At the r2SCAN meta-GGA level, Co₅Be₃GeSi [R3m] shows a bulk modulus B of 232 GPa.
At the r2SCAN meta-GGA level, YNbO4 [P2/c] shows a V/N of 12 Å³/atom. Experiment gives YNbO4 (C2/c) a volume of 12.36 Å³/atom (diffraction).
At the HSE06 hybrid DFT level, Li₂AuAlAs₂ [I-42d] shows a net magnetic moment μ of 0.0 μB/atom.
At the DD-r2SCANH with spin-orbit coupling level, RbNaMgCl₄ [P2₁/c] shows a difference between the lowest direct and fundamental band gaps (E_dir − Eg) in DD-r2SCANH of 0.00 eV.
At the r2SCAN meta-GGA level, In5ON4 [P-3m1] shows a V/N of 16 Å³/atom.
At the HSE06+D3 level, Te₄O₉ [R-3] shows a formation energy of -1.0 eV atom⁻¹.
According to r2SCAN+DMFT at 600 K with a fixed double counting, paramagnetic, with an assumed rate for phonons, MgMnGe [Pnma] (double counting: fixed, bands: r2scan, kelvin: 600) has a DMFT-calculated specific electrical resistance at 600 K of 294 μΩ-cm and a thermopower S (DMFT, PM phase, 600 K) of -9 uV/K.
At the r2SCAN meta-GGA level, PtPSCl [Pc] shows a formation energy of -0.7 eV atom⁻¹.
At the r2SCAN meta-GGA level, CsNb3Se3 [P21/m] shows a mass density of 5.51 g/cm³, a ΔE vs. competing phases of 11 meV atom⁻¹, a cohesive energy Ec of 4.91 eV atom⁻¹ and an electronic density of states at the Fermi level N(EF) of 0.48 per eV per atom.
According to r2SCAN meta-GGA, a (213)-oriented surface of LiCrN₂ [I-42d] has a surface energy γ of 1.2 J/m2.
According to r2SCAN meta-GGA, perovskite potassium copper trifluoride [I4/mcm] has a site magnetic moment (max.) of 0.73 μ_B, a net magnetization of 0.00 T and a ferromagnetic stabilization energy relative to the lowest competing magnetic order of -52 meV per magnetic atom. In the lab, KCuF3 (I4/mcm) shows an ordered moment of 0.48 μB (polytype a, for Cu).
According to r2SCAN with the gap of HSE06, with independent particles, HfTi₅O₁₂ [Cmmm] has a k (film, λ = 532 nm) of 0.00 and a Re(ñ) of the film at 532 nm of 2.49.
According to r2SCAN meta-GGA, a (100)-oriented surface of PbTi₃O₇ [P2₁/m] has an ionisation energy of 5.7 eV.
According to r2SCAN+U, UWO₆ [R-3] has a total (electronic + ionic) dielectric constant of 153.
At the r2SCANh level, LaAsS3 [Pna21] shows a clamped-ion dielectric permittivity ε(∞) of 7.40, a frequency of the lowest-lying optic mode at the zone centre of 45 cm^-1 and a max. Gamma-point phonon frequency (incl. LO/TO splitting) of 378 cm^-1.
At the r2SCAN meta-GGA level, Hg₂GaC [P2₁/c] shows a formation energy of 0.0 eV atom⁻¹.
According to r2SCAN meta-GGA, LaGa₂AlN₄ [P3₁21] has a bulk modulus B of 168 GPa.
At the Boltzmann equation in r2SCAN level, Bi₂Ta₃Nb₃S₁₂ [P321] (temperature: 300) (remark: without scattering by electrons) shows a BTE-calculated mean phonon thermal conductivity κph at 300 K using the r²SCAN functional of 6.86 W/(m·K), a minimum over directions of the r2SCAN lattice thermal conductivity (LTC) at 300 K of 2.22 W/(m·K) and a lattice thermal conductivity anisotropy κ_max/κ_min at 300 K (r2SCAN) of 4.1.
At the r2SCAN+rVV10, from the optical spectrum level, Li₆Cu₂ZnGe₃ [Imm2] shows a conduction-electron plasma energy of 5.84 eV.
At the DFT (PBEsol) level, ScO [Fm-3m] shows a phonon-limited resistivity along the most conductive direction at 300 K of 23.27 μΩ-cm, a ρ_max/ρ_min over crystal directions of 1.00, a Ziman resistivity ρe-ph at T = 77 K of 2.76 μΩ-cm, a phonon-limited temperature coefficient of resistivity α (300 K) of 0.391 % per K, a τ_Drude(300 K) of 3.4 fs and an unscreened plasma energy ħω_p calculated with the PBEsol functional of 7.86 eV.
According to r2SCAN meta-GGA, Ti7NbN8SBr7 [P4mm] has a mass density of 3.62 g/cm³, a ΔE vs. competing phases of 60 meV atom⁻¹ and a cohesive energy Ec of 5.23 eV atom⁻¹.
At the r2SCAN meta-GGA level, LiTi₄C₃ON [R3m] shows a modulus of elasticity in shear of 102 GPa and a tensile modulus of 258 GPa.
According to r2SCAN meta-GGA, Sc₂In₂Te₃Se [R3m] has a net magnetic moment μ of 0.0 μB/atom.
According to r2SCAN meta-GGA, Sc₂₃VO₃₂ [P4/mmm] (wavelength: 633, thickness: 10) has a minimum plasma energy over polarizations of 3.62 eV, a ratio of the second-largest to the largest principal plasma energy of 1, a transparency bandwidth above the lowest plasmon energy of 0.01 eV, a reflectance R at λ = 633 nm of 47 %, a −ε′/ε″ (633 nm) of 0.77 and a lightness in CIE L*a*b* colour space of 48.